cubic Pb2InTaO6 [Fm-3m, cubic] by r2SCAN+rVV10 => formation enthalpy -2.09 eV/atom
orthorhombic Na2Ni3Se4 [Immm, orthorhombic] by r²SCAN => mean atomic volume 19.1 Å³/atom
CsCl-type CsI [Pm-3m] by HSE06 => theoretical smallest direct gap 4.81 eV, theoretical electronic band gap Eg with SOC included 4.46 eV, density ρ 4.30 g cm⁻³, energy relative to competing phases 27 meV atom⁻¹ [lab value: band gap 6.1 eV (CsCl type), band gap 6.4 eV (B2 (CsCl type), at zero pressure), density 4.5 g/cm³ (Na-activated phosphor)]
tetragonal Cd3As2 [I-42d, tetragonal] by r2SCAN+rVV10 => mean atomic volume 25.5 Å³/atom [lab value: Cd3As2 (I41/acd): volume 25.36 Å³/atom (100 K, diffraction)]